Simulation summary

formula & space group & system & expt. & method & remark & volume per atom [A^3/atom] \\
\hline
IrAl5 & R-3c & - & - & PBEsol & - & 14.9 \\
W3AlC2 & P63/mmc & +0.75% biaxial strain in the (0001) plane & - & MACE-MPA-0 (machine-learned potential) & - & 12.3 \\
RuMgP2 & R3m, rhombohedral & at 1 GPa & - & PET-OMAD-S (machine-learned potential) & - & 19.9 \\
MoCrTi4N6 & C2/m, monoclinic & +2.4% [100] uniaxial strain & - & CHGNet 0.3.0 (machine-learned potential) & - & 9.6 \\
ScKSTe & Pmm2, orthorhombic & - & - & PBEsol & - & 35.9 \\
Ni4PdIrFe2 & Pmmm, orthorhombic & - & - & PBEsol & - & 11.8 \\
SnCu2Co & P-6m2, hexagonal & - & - & PET-OMat-S (machine-learned potential) & not the ground state & 16.3 \\
GePb3C3Sn & P3m1, trigonal & - & - & optB86b-vdW & - & 21.6 \\
Ga2AlN3 & P-6m2, hexagonal & - & - & PBE+D3(BJ) & - & 15.2 \\
bcc Ta & - & at 5 GPa & Ta (Im-3m) at ambient pressure: volume = 18.01 Å³/atom (diffraction) & PBE & - & 17.8 \\
NiPtGe2 & Pmn21, orthorhombic & +1% equibiaxial strain in (001) & - & r2SCAN & - & 15.1 \\
w-BN & P63mc, hexagonal & +0.8% equibiaxial strain in (10-10) & unstrained BN (F-43m): volume = 5.91 Å³/atom (diffraction) & non-SCC DFTB (tight binding) & - & 6.5 \\
SnGe & P3m1, trigonal & +2% equibiaxial strain in (0001) & - & r2SCAN & - & 29.8 \\
Ni5Fe & P-3m1, trigonal & - & - & EAM (force field) & - & 10.8 \\
Ag10YK & P6/mmm, hexagonal & -0.8% [1-100] uniaxial strain & - & PET-OMAD-S (machine-learned potential) & - & 20.1 \\
InLiF4 & R-3m, rhombohedral & at 2.5 GPa & InLiF4 (Pbcn) at ambient pressure: volume = 11.54 Å³/atom (diffraction) & PBE & - & 11.7 \\
GeZr2NbO8 & P-4m2, tetragonal & - & - & PBE & - & 11.4 \\
BiTl2Rb & Fm-3m, cubic & -0.8% equibiaxial strain in (001) & - & PBE & - & 35.5 \\
InS & R3m, rhombohedral & - & InS (Pnnm): volume = 23.29 Å³/atom (diffraction) & PBE+D3(BJ) & - & 26.2 \\
GaP & R-3m, rhombohedral & - & GaP (F-43m): volume = 20.24 Å³/atom (diffraction) & MACE-MPA-0+D3(BJ) (machine-learned potential) & - & 20.0 \\
Zn5CdO6 & P3m1, trigonal & +1% equibiaxial strain in (0001) & - & PBE & - & 13.2 \\
15R-SiC & - & - & SiC (P3m1): volume = 10.33 Å³/atom (diffraction) & PET-OMAD-S (machine-learned potential) & - & 10.4 \\
MoSSe & P63mc, hexagonal & - & - & PBE+D3(BJ) & - & 18.4 \\
SrCa2P2O8 & R-3m, rhombohedral & +1.2% [0001] uniaxial strain & - & PET-OMAD-S (machine-learned potential) & - & 11.8 \\